First-principles data

When ScN (Fm-3m) is measured, the highest zone-centre phonon is 340.7 cm⁻¹ (film, spectroscopic ellipsometry). With PET-MAD-S 1.6 (machine-learned potential), we obtain for rock salt ScN (remark: without LO-TO splitting) a highest zone-center phonon frequency of 364 cm⁻¹.
Calculations on TiSiO$_4$ (F$\bar{4}$3m) with DFT (PBE) yield a computed smallest direct gap of 4.221 eV.